Mg₃Ni₂Cu₃Sb₃ (space group #156); r2SCAN; elastic shear modulus: 23 GPa; modulus of elasticity in tension: 63 GPa
ordered Rb₀.₅Na₂.₅P (space group #71); LAK; ρ: 1.84 g cm⁻³; decomposition energy ΔEd (compound minus competing phases): 31 meV/atom
Mg₂BN₂Br (space group #15); r2SCANh; calculated minimum direct band gap: 5.13 eV; ρ: 3.02 g cm⁻³; decomposition energy ΔEd (compound minus competing phases): 8 meV/atom; vs experiment: Mg2BN2Br (monoclinic): density 3.004 g/cm³ (powder, X-ray density)
V₂H(PO₄) (space group #141); r2SCAN+rVV10; magnetic moment per atom: 0.00 μB per atom
Hf₃Ni₂Os₃B₂ (space group #55); r2SCAN; ρ: 15.27 g cm⁻³; decomposition energy ΔEd (compound minus competing phases): 64 meV/atom; cohesive energy Ec: 7.11 eV/atom; DOS at the Fermi level: 0.34 per eV per atom
rocksaline MgMoN₂; r2SCAN; ρ: 6.38 g cm⁻³; decomposition energy ΔEd (compound minus competing phases): -228 meV/atom; cohesive energy Ec: 5.30 eV/atom
Li2MnF4 (space group Aea2); r2SCAN+U; ρ: 2.89 g cm⁻³; decomposition energy ΔEd (compound minus competing phases): 52 meV/atom
Pt₂CuAl (space group #123); r2SCAN; ρ: 14.51 g cm⁻³; cohesive energy Ec: 5.46 eV/atom; DOS at the Fermi level: 0.18 per eV per atom
ordered Sr₀.₅Ca₀.₅Ga₁.₅Al₀.₅ (space group #156); r2SCAN; formation energy from the elements: -0.51 eV/atom
Sr2CaTeO6 (space group Fm-3m); r2SCAN; magnetic moment per atom: 0.00 μB per atom
AgI (space group #8); HSEsol; mean atomic volume: 33.4 Å^3/atom; vs experiment: AgI (P6mm): volume 34.45 Å³/atom (diffraction)
Li₆SmRh (space group #99); r2SCAN; mean atomic volume: 20.9 Å^3/atom
S₂O₃F₄ (space group #2); r2SCAN+D4; calculated minimum direct band gap: 4.87 eV
Cs₃AgC₄ (space group #166); r2SCAN; magnetic moment per atom: 0.00 μB per atom
LaTcO₂N (space group #62); r2SCAN; ρ: 7.49 g cm⁻³; decomposition energy ΔEd (compound minus competing phases): 125 meV/atom; cohesive energy Ec: 6.18 eV/atom
Sr₂CoWO₆ (space group #2); r2SCAN+U; maximum magnetic moment on an individual atom: 2.63 μ_B; saturation magnetic polarisation Js: 0.00 T; magnetic energy difference ΔE = E_other − EFM (lowest-energy other order): -1 meV per magnetic atom; vs experiment: Sr2CoWO6 (P21/c): ordered moment 2.35 μB (powder, for Co, 4 K, neutron diffraction)